Calculated properties

When a (0 1 0)-oriented surface of InGa4NAs4 in No. 8 (5.9 Å film) is calculated with PBEsol, the IP is 5.2 eV.
We ran PBEsol on a Mg_Al center (site 3 of 4) in GaAl2N2P in No. 156 (1 in 16) and found that its substitution energy is -0.2 eV.
When a (10-10)-oriented surface of HgBi2 in No. 164 (3.9 Å film) is calculated with rVV10, the D(E) averaged from about 0.2 eV below to about 0.2 eV above EF is 0.490 states/eV per atom.
Measurements on BaSi2 (P-3m1) find a volume of 25.20 Å³/atom (diffraction). When BaSi2 in No. 65 is calculated with PET-OMAD-S (machine-learned potential), the V/N is 24 A^3/atom.
When Ag substituting for Hg (next to 2 Se and 2 Te) in Cd2Hg2Se3Te in P1 (1 in 8) is calculated with PET-OMat-S (machine-learned potential), the substitution energy is 0.4 eV.
We ran PBEsol on SrCuTaS4 in P21/m and found that its electron effective mass is 1.16 m₀.
We ran r2SCAN on a Fe_Ni center (site 2 of 2) in Ni6ZnSn in No. 187 (1 in 18) and found that its D(E) averaged from about 0.4 eV below to about 0.4 eV above EF is 0.790 states/eV per atom, its spin polarization near the Fermi level is -37.93 % and its largest single-site spin moment (m_max) is 3.090 Bohr magnetons.
When a neutral Co_Ru center (8-fold site) in Ru2CoNi2Al3 in No. 160 (32-atom cell, from the pure elements) is calculated with PBEsol, the formation energy E_f is 0.1 eV.
When CaMgAu5 in I-4m2 is calculated with PET-OMAD-S (machine-learned potential), the elastic stiffness coefficient c44 is 19.96 GPa, the maximum zone-centre vibrational frequency of the computational cell is 302.8 cm-1, the Poisson's ratio (Hill) is 0.371, the isotropic aggregate VP is 3.290 km/s, the shear sound speed (polycrystalline) is 1.491 km/s and the Debye temperature (elastic) is 188.2 K.
We ran r2SCAN on SnGe5 in Cmc21 and found that its formation enthalpy is 0.0 eV per atom.
When Pt2Mg3 in No. 12 is calculated with r2SCAN, the length of lattice vector a is 7.696 Å, the cell length b is 4.438 Å, the c lattice constant is 5.374 Å, the ρ is 8.380 g/cc, the nearest-neighbor distance averaged over all atoms is 2.676 Å and the average distance from Mg to its 6 nearest neighbors is 2.756 Å.
We ran r2SCAN on a Pt_Ni center in Hf4NiSi in No. 97 (1 in 4) and found that its substitution energy is -1.4 eV.
When a sheet of Hf3Zr2S8Te2 in No. 8 (1 layer) is calculated with r2SCAN+D3(BJ), the cleaving energy is 0.3 J m-2.
When a (10-11)-oriented surface of Ni2CuSn4 in No. 166 (10.7 Å film) is calculated with PBEsol, the D(E) averaged from about 0.2 eV below to about 0.2 eV above EF is 0.399 states/eV per atom.
When a (1 1 0)-oriented surface of Ru2PtNiAl4 in No. 123 (4.3 Å film) is calculated with vdW-DF3-opt1 (remark: doubtful), the D(E) averaged from about 0.2 eV below to about 0.2 eV above EF is 0.786 states/eV per atom.
When BiGaO3 in No. 62 is calculated with SevenNet-0 (machine-learned potential), the lowest Γ-point phonon frequency excluding acoustic modes (imaginary reported as negative) is -51.72 cm-1.
We ran vdW-DF3-opt1 on a Br_Cl center in KClF2 in No. 166 (1 in 8) (remark: doubtful: it includes the strain energy of another functional's geometry) and found that its substitution energy is -0.5 eV.
We ran HSE06 on a (0 1 0)-oriented surface of SrScCuTe3 in No. 11 (8.4 Å film) and found that its specific surface energy is 0.5 J m-2.
When PtPdSe4 in No. 12 is calculated with r2SCAN+D3(BJ), the average layer-to-layer distance is 4.995 Å.
When a Mn_Fe center in Cs4KLiFe2F12 in No. 166 (1 in 4) is calculated with r2SCAN, the total magnetic moment per cell is 19 Bohr magnetons and the largest single-site spin moment (m_max) is 4.142 Bohr magnetons.
We ran r2SCAN+SOC on cubic perovskite BaNbO3 in No. 221 and found that its D(E) averaged from about 0.4 eV below to about 0.4 eV above EF is 0.289 states/eV per atom.
We ran HSE06 on a (0 1 0)-oriented surface of Zn5SSe2Te2 in No. 8 (6.1 Å film) and found that its calculated band-gap energy is 2.8 eV.
We ran HSE06 on a (1 1 0)-oriented surface of MgPd2Ga in No. 225 (8.7 Å film) and found that its calculated band-gap energy is 0.0 eV.
When a (11-20)-oriented surface of Sb4Te3 in No. 166 (6.5 Å film) is calculated with BEEF-vdW, the vacuum work function is 4.8 eV.